Calculated properties

We ran LDA on Li2TaOsO6 (R3, #146) and found that its magnetic moment is 0.14 μB per atom. When D023 MnPd3 (antiferromagnetic order between adjacent (100) planes) is calculated with PW91, the magnetic moment is 0.00 μB per atom. We ran PBE on Fe3Co2Ni (P4/mmm, #123) (+1.5% biaxial strain parallel to (001)) and found that its magnetic moment is 2.07 μB per atom. When FeCo2Ni (P-6m2, #187) is calculated with PBE, the magnetic moment is 1.62 μB per atom. We ran PBEsol on Fe3Co3Si2 (R3m, #160) (-3% biaxial strain parallel to (0001)) and found that its magnetic moment is 1.29 μB per atom. In the lab, unstrained Fe1.5Co1.5Si (alloy, Fm-3m) shows a saturation moment per atom of 1.405 μB (1.8 K, SQUID magnetometry). When Mn4InAlB4 (Cmmm, #65) (ferromagnetic order) is calculated with PBEsol, the magnetic moment is 0.10 μB per atom. We ran WC on SbFeNi2O6 (R3, #146) and found that its magnetic moment is 0.50 μB per atom. We ran PBE on Ru3Co2Ni (P-3m1, #164) (remark: doubtful) and found that its magnetic moment is 0.60 μB per atom.